Calculated properties

Q: What does optB86b-vdW give for Ru2P (Fm-3m)?
A: The bulk modulus is 257 GPa.

Q: What does PBE give for SrSi2 (P-3m1)?
A: The density of states within about 0.2 eV of the Fermi level is 0.202 states/eV per atom and the mean Fermi velocity is 6.224 10⁵ m/s.

Q: What does PET-OMat-S (machine-learned potential) give for Li2ScVRh4 (R-3m)?
A: The bulk modulus is 139 GPa.

Q: What does PBE give for Pt2CuAl6 (I4/mmm) (+1.5% biaxial strain in the (001) plane) (remark: without LO-TO splitting)?
A: The top optical phonon is 297 cm-1.

Experiment gives unstrained CaCd2P2 (CaAl2Si2 type, P-3m1) a density of 4.87 g/cm³ (X-ray density, X-ray diffraction). Experiment gives unstrained CaCd2P2 (P-3m1) a = 4.277, c = 7.031 Å (diffraction).
Q: What does PBEsol give for CaCd2P2 (P-3m1) (ε_biax = -1% in the (0001) plane)?
A: The lattice constant a is 4.210 Å, the lattice constant c is 6.979 Å, the density is 5.067 g/cm³, the mean distance to the nearest neighbour is 2.655 Å, the shortest distance from Ca to its first shell of neighbours is 2.944 Å and the longest distance from Ca to its first shell of neighbours is 2.944 Å.

Experiment gives ZnMn2O4 (I41/amd) a = 8.087 Å (tetragonally distorted spinel) and a density of 5.18 g/cm³ (hetaerolite, tetragonal, specific gravity of mineral).
Task: estimate the PBEsol result for ZnMn2O4 (I41/amd) (remark: not the ground state).
Answer: lattice constant a 5.694 Å, lattice constant c 9.291 Å, density 5.276 g/cm³, mean distance to the nearest neighbour 1.927 Å, shortest distance from O to its first shell of neighbours 1.919 Å and longest distance from O to its first shell of neighbours 1.971 Å

Q: What does PBE give for Rb2MnS2 (Ibam) (remark: not the ground state)?
A: The largest spin moment on one atom is 4.075 μB.

Task: estimate the PBE+D3 result for InAl3P2As2 (R3m) (at 2 GPa).
Answer: hole mass (harmonic mean over directions) 0.280 m_e

Task: estimate the SevenNet-0 (machine-learned potential) result for SrCu2N2 (P2/m) (ε_biax = +1.5% in the (010) plane).
Answer: volume 14.6 Å³/atom

Task: estimate the MACE-MPA-0 (machine-learned potential) result for LaYGa2O6 (R32) (remark: without LO-TO splitting).
Answer: top optical phonon 672 cm-1

Q: What does WC give for LiPdAl2 (Fm-3m) (remark: without LO-TO splitting)?
A: The top optical phonon is 432 cm-1.

Q: What does PBEsol give for Mo2CuAl5 (P4/mmm)?
A: The theoretical band gap is 0.00 eV.

Q: What does PBE give for In2TeP (Imma)?
A: The density of states within about 0.2 eV of the Fermi level is 0.236 states/eV per atom.

Q: What does r²SCAN give for PbSi4CGe4 (Imm2)?
A: The volume is 20.6 Å³/atom.

Task: estimate the PET-OMat-S (machine-learned potential) result for Ru2AlNi (P2/m) (at 5 GPa).
Answer: volume 12.9 Å³/atom

Task: estimate the PBE result for antifluorite K2SnCl6 (+2.25% (001) biaxial strain, out-of-plane dimension fixed).
Answer: energy relative to the unstrained cell 1.578 meV/atom and mean in-plane stress, positive in tension 0.497 GPa

Q: What does PBE give for MgHgO2 (Amm2)?
A: The density of states within about 0.4 eV of the Fermi level is 0.091 states/eV per atom.

Q: What does r²SCAN give for NbOsO4 (Cmmm)?
A: The volume is 11.3 Å³/atom.

Q: What does PET-MAD-S 1.6 (machine-learned potential) give for Cd3TeO6 (P2_1/c) (+2% (001) biaxial strain, out-of-plane dimension fixed)?
A: The energy relative to the unstrained cell is 10.53 meV/atom and the mean in-plane stress, positive in tension is 6.316 GPa.

Task: estimate the PBE result for TiO2 (Fm-3m) (on the lattice of HfO2).
Answer: mean distance to the nearest neighbour 2.196 Å and mean distance from the Ti site to its 8 nearest neighbours 2.196 Å

Task: estimate the LDA result for B3SbN2As2 (P3m1) (cell parameters taken from B3AlN2As2).
Answer: density of states within about 0.2 eV of the Fermi level 0.188 states/eV per atom

Experiment gives FePt (P4/mmm) a volume of 13.70 Å³/atom (diffraction).
Q: What does CHGNet 0.3.0 (machine-learned potential) give for L10 FePt (P4/mmm) (remark: doubtful: it relaxed to a cell whose proportions differ from the given one's by over 8%)?
A: The volume is 14.0 Å³/atom.

Q: What does r²SCAN give for an atomically thin sheet of BiGe2SbS5 (remark: doubtful)?
A: The ionization energy is 5.67 eV.

Q: What does PET-MAD-S 1.6 (machine-learned potential) give for WMo2 (Fmmm) (cell parameters taken from NbMo2)?
A: The bulk modulus is 200 GPa.

Q: What does PBE give for HfZrRe2Si2 (Amm2)?
A: The volume is 16.0 Å³/atom.

Task: estimate the PBE result for YInN2 (R-3m).
Answer: density 6.948 g/cm³, mean distance to the nearest neighbour 2.402 Å, lattice constant a 3.443 Å, lattice constant c 16.18 Å and mean distance from the Y site to its 6 nearest neighbours 2.402 Å

Q: What does LAK give for B20 CoSi?
A: The volume is 10.7 Å³/atom.

Q: What does PET-OMat-S+D3(BJ) (machine-learned potential) give for Al5P4As (I-4)?
A: The volume is 20.7 Å³/atom.

Task: estimate the revPBE result for ZnSiN2 (P3m1).
Answer: mean electron mass 0.22 m_e

Q: What does CHGNet 0.3.0 (machine-learned potential) give for Co2Al13Cd (Amm2) (ε_biax = +1% in the (001) plane) (remark: doubtful: it relaxed to a cell whose proportions differ from the given one's by over 8%)?
A: The volume is 17.0 Å³/atom.

Task: estimate the rSCAN result for GaAlNP (R3m).
Answer: density of states within about 0.2 eV of the Fermi level 0.125 states/eV per atom

Experiment gives unstrained Fe0.25Co0.25Ni0.25Pt0.25 (alloy, Fm-3m) a saturation moment per atom of 1.456 μB (50 K, isothermal magnetization curve).
Q: What does SCAN give for FeCoPtNi (Pmmm) (ε_biax = +1.6% in the (001) plane)?
A: The net moment is 1.56 μB/atom.